Calculated properties

Sb2O5 (space group C2/c, #15) / r2SCANh / atomic volume: 11.4 Å3/atom; vs experiment: volume 11.37 Å³/atom (diffraction)
half-Heusler ErPdSb / LAK / atomic volume: 24.2 Å3/atom
B2 ScAg (space group Pm-3m) / PET-OMat (a learned potential that was trained on PBE), at its own relaxed structure and not DFT's / formation energy: -0.28 eV/atom; vs experiment: formation enthalpy -52.5 kJ/mol
BaEu2ZnO5 (space group Pnma) / B3LYP (remark: in its own antiferromagnetic order) / total magnetic moment per atom: 0.00 Bohr magnetons per atom